DFT results

## vacancy-ordered double perovskite cesium tin(IV) iodide, (111) surface plane, 7.0 Å thick
PBE0@PBE results
calculated E_g (direct): 2.195 eV

## ordered Ga0.5Al0.5N (space group P3m1), (11-20) surface plane, 4.7 Å thick
HSE06@PBE results
calculated E_g (direct): 2.841 eV

## Sb4S3Se3 (space group Pmn21), sheet, 2 layers
LDA results
calculated E_g (direct): 1.023 eV
lab value: Sb4S3Se3 (alloy, Pnma): band gap = 1.33 eV (nanostructure, optical absorption)

## Ga2NP (space group P3m1), (11-20) surface plane, 7.0 Å thick
PW91 results
calculated E_g (direct): 1.151 eV

## ordered Ge0.5Si0.5O2 (space group P-42_1m)
HSE06 results
calculated E_g (direct): 4.877 eV

## Sb2Te3 (space group R-3m), sheet, 2 layers
rSCAN results
calculated E_g (direct): 0.506 eV

## WSSe (space group P-3m1), 2D sheet, 4 ML
HSE06@PBE results
calculated E_g (direct): 2.253 eV
lab value: WSSe (alloy, P63/mmc): optical gap = 1.77 eV (1 layer, micro-photoluminescence peak)

## MgZnO2 (space group R-3m), (11-20) surface, 6.0 Å film
PW91 results
calculated E_g (direct): 1.072 eV
lab value: MgZnO2 (alloy, P63mc): band gap = 4.5 eV (film)